| compound | symmetry | case | experimental value | theory | remark | result |
|---|---|---|---|---|---|---|
| PtAg | P3m1, trigonal | superlattice period 2 + 2 | - | DFT-PBE | - | mean atomic volume 16 Å^3/atom |
| ordered Mg$_{0.25}$Cd$_{0.25}$Zn$_{0.5}$O | Pm, monoclinic | superlattice period 1 + 1 | - | DFT-PBEsol | - | volumetric mass density 5.345 g/cc; avg. NN distance r$_{NN}$ 1.995 Å; lattice parameter a 5.349 Å; lattice parameter b 3.317 Å; unit-cell parameter c 5.805 Å; conventional-cell β 90.26 ° |
| LuScPBi | P2/m, monoclinic | superlattice period 1 + 1 | - | revPBE | - | electronic DOS in a window of about ±0.4 eV centered on the Fermi energy 0.418 states/eV per atom |
| Zr$_2$CSe MAX phase | - | - | band gap = 0 eV (211 MAX phase, hexagonal, metallic, no gap) | rSCAN | - | computed E$_g$ 0.0 eV |
| ordered Ta$_{1.5}$Nb$_{1.5}$Sb | R$\bar{3}$, rhombohedral | superlattice period 2 + 2 | - | DFT-PBE | - | electronic DOS in a window of about ±0.4 eV centered on the Fermi energy 0.523 states/eV per atom |
| ordered In$_{0.5}$Al$_{0.5}$ScO$_3$ | R3, rhombohedral | - | - | MACE-MPA-0 (machine-learned potential) | - | C44 80.45 GPa; ω$_{max}$(Γ) of the simulation cell 634.0 cm^-1; Voigt-Reuss-Hill Poisson ratio ν$_{VRH}$ 0.296; v$_L$ (polycrystal) 7.713 km s⁻¹; polycrystalline transverse sound velocity 4.153 km s⁻¹; Debye temperature (elastic) 613.5 K |
| Tl$_2$TeCl$_6$ | Fm$\bar{3}$m, cubic | - | - | DFT (LDA) | - | heat of formation -1.0 eV per atom |
| In2Al2As3Sb | C2 | - | - | DFT-PBE | - | electron band mass 0.06 m_0 |
| Heusler MnCo$_2$Sb | - | - | - | DFT-r2SCAN | - | computed E$_g$ 0.0 eV |
| SnNi | P6$_3$/mmc, hexagonal | - | SnNi (phase not stated): formation enthalpy = -62.7 kJ/mol, or -0.325 eV/atom (298 K) | LAK | doubtful: it includes the strain energy of another functional's geometry | heat of formation 0.0 eV per atom |
| ordered In$_{0.5}$Al$_{0.25}$Ga$_{0.25}$P | Pc, monoclinic | superlattice period 2 + 2 | - | MACE-MPA-0 (machine-learned potential) | - | mean atomic volume 24 Å^3/atom |
| ordered ScVAl$_{0.5}$Ga$_{0.5}$As | P2$_1$, monoclinic | superlattice period 2 + 2 | - | PET-OMAD-S (machine-learned potential) | - | mean atomic volume 16 Å^3/atom |
| NaInI4 | P3m1 | - | - | DFT (LDA) | - | electronic DOS in a window of about ±0.4 eV centered on the Fermi energy 0.708 states/eV per atom |
| InGaN2 | P3m1 | - | - | RPBE | - | mean atomic volume 14 Å^3/atom |
| ordered Ga$_{0.5}$Al$_{0.5}$As | P3m1, trigonal | - | - | DFT-HSE06 | - | computed E$_g$ 1.6 eV |
| ordered Al$_{0.5}$Ga$_{0.5}$P$_{0.5}$As$_{0.5}$ | Pmm2, orthorhombic | superlattice period 1 + 1 | - | GW (G0W0@PBE) | - | computed E$_g$ 1.8 eV |
| TiNb$_2$CN$_2$ | Pm, monoclinic | - | - | DFT-PBEsol | - | electronic DOS in a window of about ±0.4 eV centered on the Fermi energy 0.447 states/eV per atom |
| cristobalite-like GeSe$_2$ | I$\bar{4}$2d, tetragonal | - | - | DFT-PBEsol | - | electron band mass 0.54 m_0 |
| TaN | I4$_1$md, tetragonal | - | - | DFT-PBEsol | - | electron band mass 0.44 m_0 |
| PtSTe | P3m1, trigonal | - | - | DFT-PBE | - | electronic DOS in a window of about ±0.4 eV centered on the Fermi energy 0.262 states/eV per atom |
| RuTiSrBaO$_6$ | P4mm, tetragonal | superlattice period 1 + 1 | - | DFT-PBE | doubtful: the k-mesh, or the interpolation on it, may be too coarse | near-E$_F$ spin polarization 2.08 %; maximum spin magnetic moment on a single atom 0.216 μ_B |
| ordered In$_{0.5}$Ga$_{0.5}$Te | - | nanosheet, parallel-stacked bilayer with Te in the hollow position | - | r2SCAN+D3(BJ) | doubtful | conduction band minimum below the vacuum level 4.1 eV |
| PbCl2 | - | sheet, two layers, parallel, Cl over Pb | - | rev-vdW-DF2 | - | IP 7.5 eV |
| Sc2ZrAs2S2 | Pmmm | - | - | DFT-PBEsol | - | heat of formation -1.4 eV per atom |